Experimentally, TaN (phase not stated) has a work function of 4.3 eV (film, approximate, gate metal). a theta-tantalum nitride(11$\bar{2}$0) slab (4.4 Å film) was studied in DFT-PBEsol, where its work function equals 4.21 eV.

a copper diselenide(001) slab in Pa$\bar{3}$, No. 205 (9.1 Å film) was studied in DFT (LDA), where its work function equals 5.19 eV.

Experimentally, the (110) surface of Pt (Fm-3m) has a work function of 5.4 eV ((110) face). Within RPBE+SOC, a platinum(110) slab (12.5 Å film) is found to have a work function of 5.10 eV.

Within DFT-PBEsol, a thin (001)-oriented layer of RuCoSi$_2$ (about 9 Å thick, with Ni for the outermost Ru) is found to have a work function of 4.70 eV.

A thin (10$\bar{1}$1)-oriented layer of Li$_3$Al$_2$ (about 11 Å thick ({411} on the underlying cubic axes), with Zn for the outermost Li) was studied in DFT-PBEsol, where its work function equals 3.73 eV.

A thin (111)-oriented layer of chromium (about 11 Å thick, with Co for the outermost Cr) was studied in DFT-PBEsol, where its work function equals 4.58 eV.

Within DFT-PBEsol, the (10-10) surface of HfZr2N3 in P-3m1 (5.5 Å film) is found to have a work function of 3.82 eV.

Within DFT-PBEsol, the (010) surface of Ta2As3P in Cm (8.3 Å film) is found to have a work function of 4.65 eV.

The (010) surface of TiCoNi2Al2 in Amm2 (4.0 Å film) was studied in DFT-r2SCAN, where its work function equals 4.38 eV.

When C (graphene, P63/mmc) is measured, the work function is 4.6 eV (monolayer). Within rev-vdW-DF2, a 2D form of carbon in R$\bar{3}$m, No. 166 (3 layers) (remark: doubtful) is found to have a work function of 4.45 eV.

Within PBE+D3, a CuZnS$_2$(010) slab in Pmc2$_1$, No. 26 (6.5 Å film) is found to have a work function of 5.75 eV.

Within DFT-PBEsol, a L10 NiCu(110) slab (13.8 Å film) is found to have a work function of 5.01 eV.

Within DFT-r2SCAN, an AlCu(100) slab in C2/m, No. 12 (11.3 Å film) is found to have a work function of 4.67 eV.

The (010) surface of MoSi2C3 in Imm2 (19.2 Å film) was studied in DFT-PBEsol, where its work function equals 5.21 eV.

A 2D form of hafnium ditelluride in P$\bar{3}$m1, No. 164 (5 layers) was studied in DFT (LDA), where its work function equals 5.03 eV.

Experiment gives Te (P3121) a work function of 4.73 eV (approximate, photoelectric threshold). The (001) surface of Te in Pm-3m (12.8 Å film) was studied in DFT (LDA), where its work function equals 5.01 eV.

Al substituting for Ge (next to 2 S and 1 Se) in a sheet of Ge2SSe (25% Al) was studied in DFT-PBE (remark: doubtful), where its work function equals 3.81 eV.

Within DFT-PBEsol, a Pt$_2$GeSi(010) slab in P2$_1$/m, No. 11 (7.3 Å film) is found to have a work function of 4.81 eV.

Within PBE+rVV10L, a thin (110)-oriented layer of RuFe (about 8 Å thick, with Os for the outermost Ru) is found to have a work function of 4.95 eV.

Experimentally, Ge (Fd-3m) has a work function of 4.56 eV (thermal work function). a hcp germanium(0001) slab in P6$_3$/mmc, No. 194 (10.0 Å film) was studied in DFT (LDA), where its work function equals 4.54 eV.

The (11-20) surface of SrCu2Ga in R-3m (8.5 Å film) was studied in DFT-r2SCAN, where its work function equals 3.62 eV.

The (100) surface of TiNiGe in Pnma (12.2 Å film) was studied in DFT-PBE, where its work function equals 2.84 eV.

a GaAl$_2$As$_3$(001) slab in Immm, No. 71 (22.4 Å film) was studied in DFT (LDA), where its work function equals 4.89 eV.

a HfTaN$_2$(11$\bar{2}$0) slab in P$\bar{6}$m2, No. 187 (6.1 Å film) was studied in DFT-PBE, where its work function equals 4.02 eV.

Within PW91, a thin (010)-oriented layer of Ga$_2$AlAsSb$_2$ (about 9 Å thick ({100} on the underlying tetragonal axes), with N for the outermost As) is found to have a work function of 4.62 eV.

A thin (11$\bar{2}$0)-oriented layer of HfZr (about 8 Å thick, with Al for the outermost Hf) was studied in DFT-r2SCAN, where its work function equals 3.51 eV.

As measured, In (tetragonal, I4/mmm) has a work function of 4.12 eV. Within SCAN, the (111) surface of In in Im-3m (10.7 Å film) is found to have a work function of 3.98 eV.

Within DFT-PBE, the (11-20) surface of Nb2CN in P3m1 (8.2 Å film) is found to have a work function of 3.84 eV.

A thin (0001)-oriented layer of copper (about 13 Å thick, with Rh for the outermost Cu) was studied in DFT-PBE, where its work function equals 5.44 eV.

The (110) surface of TaNbC2 in P4/mmm (8.9 Å film) was studied in DFT-PBEsol, where its work function equals 3.60 eV.

Within WC, a BaCo$_2$As$_2$(101) slab in I4/mmm, No. 139 (3.7 Å film) is found to have a work function of 4.00 eV.

Within DFT-PBEsol, a 2D form of Zr$_2$Ti$_2$Te$_5$Se$_3$ (remark: doubtful) is found to have a work function of 4.97 eV.